Simulation summary

Ag2 O4 Si1 Zn1 in Pc, monoclinic
functional: r2SCAN, averaged at 300 K
average effective mass of holes: 4.84 m_e

Ca3 O1 Si1 in R-3m, rhombohedral
functional: hybrid DFT (HSE06)
mean atomic volume: 21.1 Å^3/atom
lab value: Ca3 O1 Si1 (Pnma): volume 20.98 Å³/atom (diffraction)

Ca1 P1 Rh1 Si2 in I4mm, tetragonal
functional: DFT (r2SCAN)
calculated density: 4.54 g/cm^3
formation energy with respect to competing phases: 145 meV/atom
cohesive energy (E_coh): 4.81 eV/atom
electronic density of states at the Fermi level N(EF): 0.22 per eV per atom

Na2 Nb2 O21 P6 in P6_3/m, hexagonal
functional: r2SCAN, of the electrons alone, at long wavelengths
optical index n: 1.689
birefringence magnitude: 0.058

Li2Mg2In in R-3m, wavelength: 250, thickness: 10
functional: DFT (PBE)
chroma: 3
solar absorptance of a flat surface: 30 %
visible light transmission (VLT) at 10 nm film thickness: 12 %
width of the photon-energy interval showing hyperbolic behaviour: 0.00 eV
difference in reflectivity between polarization directions at a wavelength of 250 nm: 7 points

o-holmium manganite
functional: r2SCAN, quasi-harmonic to first order
average linear CTE at room temperature (r2SCAN): 8.5 ppm/K
mean αL (r²SCAN, 300–1000 K): 9.6 ppm/K
average Grüneisen parameter at room temperature (r2SCAN): 1.50
r2SCAN thermal pressure coefficient at room temperature: 4.38 MPa/K

Ge1 Sn1 Te2 in P4/mmm, tetragonal
functional: DFT (r2SCAN)
bulk modulus: 48 GPa

Au1 K2 Nb1 O4 in Amm2, orthorhombic
functional: DFT (r2SCAN)
mean atomic volume: 16.0 Å^3/atom

As2 Cu1 Mg1 Sm1 in P6_3mc, hexagonal, temperature: 300
functional: Boltzmann equation in PET-OMat, on a structure that the potential relaxed and DFT didn't
Tr(κL)/3 at room temperature (BTE, ML interatomic potential): 4.67 W/m-K
lattice thermal conductivity along the most conductive direction at room temperature from the Boltzmann transport equation with a machine-learned potential: 5.77 W/m-K
phonon thermal conductivity κph in the direction where it is lowest, from the Boltzmann equation with an ML potential at room temperature: 2.48 W/m-K
ratio of largest to smallest principal lattice thermal conductivity at room temperature from the phonon Boltzmann equation with a machine-learnt potential: 2.33
mean phonon thermal conductivity κph at room temperature for isotopically pure material (Boltzmann transport, machine-learned force field): 4.73 W/m-K
MLIP-BTE average phonon linewidth normalized by frequency at room temperature: 1.5 %

Li3NbO4 (lithium orthoniobate) in Pmn2_1, orthorhombic
functional: DFT (r2SCAN)
formation energy with respect to competing phases: 21 meV/atom

F4 O4 Ti3 in Cmmm, orthorhombic
functional: r2SCAN, of the electrons alone, at long wavelengths
optical index n: 2.114
birefringence magnitude: 0.681

Be2 Ir1 Nd1 Pt2 in Pmma, orthorhombic
functional: r2SCAN+rVV10
largest principal value of the plasma frequency tensor: 7.51 eV
ħω_p,max − ħω_p,min: 3.99 eV

TiOF2 in C2/m
functional: DFT (r2SCAN)
formation enthalpy: -3.49 eV/atom

KZr2Te6 in Immm
functional: r2SCAN+rVV10
width of the photon-energy interval showing hyperbolic behaviour: 1.11 eV
chroma: 6
CIELAB L*: 64
color coordinate a*: 4
CIELAB b*: -4
smallest principal value of ħω_p: 0.55 eV

Au1 Pd2 Y1 in P4/mmm, tetragonal
functional: DFT (r2SCAN)
net magnetization: 0.00 μB per atom

K2RhInH6 in R3m
functional: DFT (r2SCAN)
me*: 0.58 m_e

Li2CaZn2As2 in R-3m
functional: DFT (r2SCAN)
mean atomic volume: 17.6 Å^3/atom

Hg1 Rb2 Te2 in Cmc2_1, orthorhombic
functional: r2SCAN+rVV10
remark: without LO-TO splitting
top zone-centre optical mode: 118 cm⁻¹

Ca1 N2 Ti1 in P4/nmm, tetragonal
functional: a calculation of effective masses (r2SCAN on HSE06's structure, without spin-orbit coupling)
r²SCAN mean hole effective mass mh*: 0.59 m_e
electron density-of-states effective mass: 1.12 m_e
smallest principal value of the conduction-band effective mass tensor: 0.23 m_e
vertical energy gap from the conduction band edge to the next band up: 1.72 eV
hole DOS mass: 1.26 m_e
hole effective mass in the lightest direction: 0.44 m_e

CaMg2As2 in P-3m1
functional: a calculation of effective masses (r2SCAN on HSE06's structure, without spin-orbit coupling)
r²SCAN mean hole effective mass mh*: 0.42 m_e
electron density-of-states effective mass: 1.59 m_e
smallest principal value of the conduction-band effective mass tensor: 0.29 m_e
electron effective mass in the heaviest direction: 2.28 m_e
vertical energy gap from the conduction band edge to the next band up: 2.06 eV
hole DOS mass: 0.55 m_e

Be1 Cl4 Hg1 in P4_2/m, tetragonal
functional: r2SCAN+rVV10
mean atomic volume: 26.5 Å^3/atom

F6 Si1 Sn1 in P1, triclinic
functional: hybrid DFT (HSE06)
computed min. direct gap: 6.45 eV
computed SOC-corrected band gap: 6.26 eV

HIO3 (iodic acid) in P2_12_12_1, orthorhombic
functional: HSE06+D3
formation enthalpy: -0.42 eV/atom
lab value: formation enthalpy -0.477 eV/atom (single crystal, 298 K)

H3 Ir1 Li4 in P-6m2, hexagonal
functional: DFT (r2SCAN)
energy gain of the FM state over the most stable alternative spin configuration: 1 meV per magnetic atom

Mg3Hg2 in P4/mbm, wavelength: 250, thickness: 10
functional: DFT (PBE)
smallest principal value of ħω_p: 6.73 eV
reflectance R at λ = 250 nm: 78 %
localised surface plasmon Q factor (−ε1/ε2) for 250 nm light: 3.22
CIELAB L*: 92
color coordinate a*: -2
CIELAB b*: -3

Cu2 Li2 Na1 S3 in R-3m, rhombohedral
functional: DFT (r2SCAN)
transparency bandwidth above the lowest plasmon energy: 2.31 eV
width of the photon-energy interval showing hyperbolic behaviour: 0.83 eV
chroma: 10
CIELAB L*: 31
color coordinate a*: -1
CIELAB b*: -10

Ga1 Si1 Yb1 in P-6m2, hexagonal
functional: DFT (r2SCAN)
calculated density: 7.53 g/cm^3
formation energy with respect to competing phases: 1 meV/atom
cohesive energy (E_coh): 3.80 eV/atom
electronic density of states at the Fermi level N(EF): 0.45 per eV per atom

As1 Li1 Sr1 in P6_3/mmc, hexagonal
functional: r2SCAN+rVV10
low-frequency dielectric constant: 19.6

LiMgGa in Cmcm
functional: DFT (r2SCAN)
net magnetization: 0.00 μB per atom

Heusler ScPd2Sn in Fm-3m
functional: isotropic Eliashberg theory in PBEsol
isotropic Eliashberg Tc: 2.4 K
lab value: superconducting temperature 2.25 K (BiF3 type)

Cr1 Na1 S4 Sn1 in Pm, monoclinic
functional: DFT (r2SCAN)
me*: 0.65 m_e

Bi1 Mo1 O6 Sb1 in Pca2_1, orthorhombic
functional: hybrid DFT (HSE06)
computed min. direct gap: 2.85 eV
computed SOC-corrected band gap: 2.72 eV